Simulation summary

Within DFT-PBEsol, PtPdSi (Pm, monoclinic) is found to have an a-axis lattice constant of 6.388 Å, a cell length b of 3.519 Å, a unit cell dimension c of 6.467 Å, a ρ of 12.93 g/cm^3, an average nearest-neighbor distance of 2.438 Å and a lattice parameter β (conventional cell) of 119.2 deg.
ScTaC2 (P63/mmc) (+1% biaxial strain in the (11-20) plane) was studied in DFT-PBE, where its a-axis lattice constant equals 3.246 Å, its unit cell dimension c equals 10.55 Å, its ρ equals 8.688 g/cm^3, its average nearest-neighbor distance equals 2.260 Å, its shortest Sc–X distance (X in the first shell) equals 2.323 Å and its longest center-to-vertex distance in the Sc coordination polyhedron equals 2.339 Å.
In3AlP4 (Amm2, orthorhombic) (uniaxially strained by -1% along [010]) was studied in DFT-PBE, where its a-axis lattice constant equals 4.130 Å, its cell length b equals 8.179 Å, its unit cell dimension c equals 11.75 Å, its ρ equals 4.146 g/cm^3, its average nearest-neighbor distance equals 2.475 Å and its shortest Al–X distance (X in the first shell) equals 2.405 Å.
CsCl-type NiMn (P = 15 GPa) was studied in DFT-PBEsol, where its a-axis lattice constant equals 2.802 Å, its ρ equals 8.575 g/cm^3, its average nearest-neighbor distance equals 2.427 Å, its shortest Mn–X distance (X in the first shell) equals 2.427 Å, its longest center-to-vertex distance in the Mn coordination polyhedron equals 2.427 Å and its ΔV/V0 equals -6.967 %. In the lab, NiMn (β, cubic, Pm-3m) at ambient pressure shows a = 2.97 Å (powder, precipitate isolated from aged Fe-Ni-Mn martensite, X-ray diffraction).
Within PBE+U, FeCr2Ge2O8 (P21/c, monoclinic) is found to have an a-axis lattice constant of 5.772 Å, a cell length b of 4.998 Å, a unit cell dimension c of 10.54 Å and a lattice parameter β (conventional cell) of 92.60 deg.
Within DFT-PBE, TiVO4 (I-4m2, tetragonal) ((110) biaxial strain, ε = -2%) is found to have an a-axis lattice constant of 3.774 Å, a unit cell dimension c of 9.385 Å, a ρ of 4.048 g/cm^3, an average nearest-neighbor distance of 1.923 Å, a shortest Ti–X distance (X in the first shell) of 1.930 Å and a longest center-to-vertex distance in the Ti coordination polyhedron of 2.011 Å.
Within DFT-PBEsol, ZrHfMo4N6 (P-3m1, trigonal) (uniaxially strained by -1% along [0001]) is found to have an a-axis lattice constant of 2.901 Å, a unit cell dimension c of 17.06 Å, a ρ of 9.848 g/cm^3, an average nearest-neighbor distance of 2.178 Å, a shortest Hf–X distance (X in the first shell) of 2.235 Å and a longest center-to-vertex distance in the Hf coordination polyhedron of 2.235 Å.
SnWO5 (Pmn21, orthorhombic) (uniaxially strained by +1.6% along [001]) was studied in DFT-PBE, where its a-axis lattice constant equals 3.795 Å, its cell length b equals 3.882 Å, its unit cell dimension c equals 13.88 Å, its ρ equals 6.213 g/cm^3, its average nearest-neighbor distance equals 1.903 Å and its shortest W–X distance (X in the first shell) equals 1.794 Å.
Within DFT (r2SCAN), CuZr (Cmcm, orthorhombic) ((100) biaxial strain, ε = -1.5%) is found to have an a-axis lattice constant of 3.301 Å, a cell length b of 10.30 Å, a unit cell dimension c of 4.052 Å, a ρ of 7.459 g/cm^3, an average nearest-neighbor distance of 2.620 Å and a shortest Cu–X distance (X in the first shell) of 2.502 Å. When unstrained CuZr (amorphous, metallic glass) is measured, the density is 7.33 g/cm³.
Cu2InAlO4 (P-6m2, hexagonal) was studied in DFT-PBEsol, where its a-axis lattice constant equals 3.069 Å, its unit cell dimension c equals 23.07 Å, its ρ equals 5.874 g/cm^3, its average nearest-neighbor distance equals 1.894 Å, its shortest In–X distance (X in the first shell) equals 2.133 Å and its longest center-to-vertex distance in the In coordination polyhedron equals 2.133 Å.
orthorhombic NiGe (Pnma) (+0.75% biaxial strain in the (001) plane) was studied in DFT-PBE, where its a-axis lattice constant equals 5.434 Å, its cell length b equals 3.504 Å, its unit cell dimension c equals 5.797 Å, its ρ equals 7.903 g/cm^3, its average nearest-neighbor distance equals 2.358 Å and its shortest Ge–X distance (X in the first shell) equals 2.358 Å. As measured, NiGe (Pnma) has a = 5.4, b = 3.45, c = 5.85 Å (powder, X-ray diffraction, on the paper's own axes).
SrClI (F-43m, cubic) was studied in DFT-PBEsol, where its a-axis lattice constant equals 7.474 Å, its ρ equals 3.977 g/cm^3 and its average nearest-neighbor distance equals 3.236 Å. In the lab, SrClI (phase not stated) shows a density of 4.1 g/cm³ (Eu2+-doped).
A sheet of HfZrSe2Te2 (+2% uniaxial strain along a shortest lattice vector) was studied in DFT-PBE, where its a-axis lattice constant equals 3.905 Å, its cell length b equals 6.703 Å, its average nearest-neighbor distance equals 2.767 Å, its vertical height h between the lowest and highest atoms equals 3.707 Å, its shortest Te–X distance (X in the first shell) equals 2.898 Å and its longest center-to-vertex distance in the Te coordination polyhedron equals 2.917 Å.
CrPdOSe (Cm, monoclinic) was studied in DFT (LDA), where its a-axis lattice constant equals 13.99 Å, its cell length b equals 3.028 Å, its unit cell dimension c equals 5.139 Å, its ρ equals 7.799 g/cm^3, its average nearest-neighbor distance equals 2.059 Å and its lattice parameter β (conventional cell) equals 97.56 deg.
Within DFT-PBE, fluorite CdF2 (Fm-3m) (+0.8% biaxial strain in the (111) plane) is found to have an a-axis lattice constant of 5.501 Å, a ρ of 6.003 g/cm^3, an average nearest-neighbor distance of 2.357 Å, a shortest F–X distance (X in the first shell) of 2.357 Å, a longest center-to-vertex distance in the F coordination polyhedron of 2.390 Å and a lattice strain Δd/d0 of the (111) planes of -1.089 %. When unstrained CdF2 (CaF2 type, Fm-3m) is measured, a = 5.41 Å. When unstrained CdF2 (Fm-3m) is measured, the density is 6.33 g/cm³ (298 K).
Sn3SiGe4 (P-43m, cubic) was studied in DFT-PBE, where its a-axis lattice constant equals 6.056 Å, its ρ equals 5.044 g/cm^3 and its average nearest-neighbor distance equals 2.555 Å.
PdCrO2 (C2/m, monoclinic) (uniaxially strained by -3% along [010]) was studied in DFT (LDA), where its a-axis lattice constant equals 4.775 Å, its cell length b equals 2.802 Å, its unit cell dimension c equals 6.275 Å, its ρ equals 7.764 g/cm^3, its average nearest-neighbor distance equals 1.935 Å and its shortest Cr–X distance (X in the first shell) equals 1.919 Å.
CsNbWO6 (Imma, orthorhombic) ((100) biaxial strain, ε = +1.5%) was studied in DFT-PBEsol, where its a-axis lattice constant equals 7.271 Å, its cell length b equals 7.487 Å, its unit cell dimension c equals 10.57 Å, its ρ equals 5.836 g/cm^3, its average nearest-neighbor distance equals 2.081 Å and its shortest Cs–X distance (X in the first shell) equals 3.281 Å.
Within DFT-PBEsol, FeNiB (Fmmm) is found to have an a-axis lattice constant of 4.148 Å, a cell length b of 6.969 Å, a unit cell dimension c of 7.123 Å, a ρ of 8.088 g/cm^3, an average nearest-neighbor distance of 2.108 Å and a shortest Ni–X distance (X in the first shell) of 2.111 Å.
Within DFT-PBE, TiNb (R-3m, rhombohedral) is found to have an a-axis lattice constant of 2.945 Å, a unit cell dimension c of 14.37 Å, a ρ of 6.499 g/cm^3 and an average nearest-neighbor distance of 2.937 Å.
Ba3C (P63/mcm, hexagonal) was studied in DFT-PBE, where its a-axis lattice constant equals 7.782 Å, its unit cell dimension c equals 7.370 Å, its ρ equals 3.643 g/cm^3, its average nearest-neighbor distance equals 2.816 Å, its shortest Ba–X distance (X in the first shell) equals 2.816 Å and its longest center-to-vertex distance in the Ba coordination polyhedron equals 2.816 Å.
W2O3S3 (Cmm2, orthorhombic) (P = 2 GPa) was studied in rev-vdW-DF2, where its a-axis lattice constant equals 7.297 Å, its cell length b equals 9.192 Å, its unit cell dimension c equals 4.867 Å, its ρ equals 5.207 g/cm^3, its average nearest-neighbor distance equals 1.990 Å and its shortest O–X distance (X in the first shell) equals 1.728 Å.
Within PBE+D3(BJ), ScTaCl8 (P2, monoclinic) is found to have an a-axis lattice constant of 6.130 Å, a ρ of 3.175 g/cm^3, an average nearest-neighbor distance of 2.341 Å, a lattice parameter β (conventional cell) of 107.4 deg, a shortest Cl–X distance (X in the first shell) of 2.259 Å and a longest center-to-vertex distance in the Cl coordination polyhedron of 2.543 Å.
Within PBE+U, corundum-type Co4Nb2O9 is found to have an a-axis lattice constant of 5.218 Å and a unit cell dimension c of 14.27 Å. Measurements on Co4Nb2O9 (P-3c1) find a = 5.169, c = 14.127 Å (powder, 295 K, X-ray diffraction).